Computed values

SrGeF6 in R-3 by HSE06 hybrid DFT -> calculated minimum direct band gap 8.740 eV
B4BiAsSb2 in Amm2, biaxially strained by +0.8% in the (001) plane by B3PW91 -> calculated minimum direct band gap 1.546 eV, 50th-percentile optical transition energy 5.819 eV
Mg2LaZnAs3 in P63/mmc, keeping the Mg2LaZnP3 lattice by v2-sregTM -> calculated minimum direct band gap 1.292 eV
MgHg3S4 in R3m by GW (G0W0 from HSE06) -> calculated minimum direct band gap 1.047 eV
AsSeF in P21 by HSE06+D3(BJ) -> calculated minimum direct band gap 2.603 eV, orientationally averaged effective hole mass (harmonic average) 0.818 m_0, GH 14.43 GPa, Young's modulus E in the Hill approximation 33.99 GPa, Hill-averaged Poisson ratio 0.178
In4AlN5 in Cm, biaxially strained by -0.5% in the (001) plane by HSE06 hybrid DFT -> calculated minimum direct band gap 1.112 eV
Ge3Cl8 in F-43c by evGW0@r²SCAN -> calculated minimum direct band gap 6.667 eV
ZrSn2SSe5 in P3m1 by BEEF-vdW -> calculated minimum direct band gap 0.977 eV
In3Al2As2Sb3 in R3m by HSE06 hybrid DFT -> calculated minimum direct band gap 0.329 eV
trigonal GeSb4Te7, shear strain of +4.5% between the [11-20] and [1-100] directions by B1WC (remark: doubtful) -> calculated minimum direct band gap 0.587 eV
C16H11ITe in P1 by r²SCAN-L -> calculated minimum direct band gap 0.958 eV
Mg2TiS4 in P-3m1 by DFT (PBEsol) -> calculated minimum direct band gap 1.534 eV
SnGe3Se3Te in Amm2, biaxially strained by -1% in the (100) plane by HSE06 hybrid DFT -> calculated minimum direct band gap 0.491 eV, 50th-percentile optical transition energy 2.179 eV, strain energy Es 1.669 meV per atom, mean in-plane stress σ∥ (positive = tensile) -0.996 GPa
chalcopyrite AgAlSe2 in I-42d, uniaxial strain ∥ [001]: +1% by DFT-LDA -> calculated minimum direct band gap 0.995 eV; vs experiment: unstrained AgAlSe2 (I-42d): band gap = 2.7 eV (powder, diffuse reflectance)
CdSnBr6 in R-3, keeping the CdOsBr6 lattice by DFT (PBEsol) -> calculated minimum direct band gap 0.961 eV
Pb2SnS3 in Amm2 by r2SCAN meta-GGA -> calculated minimum direct band gap 0.918 eV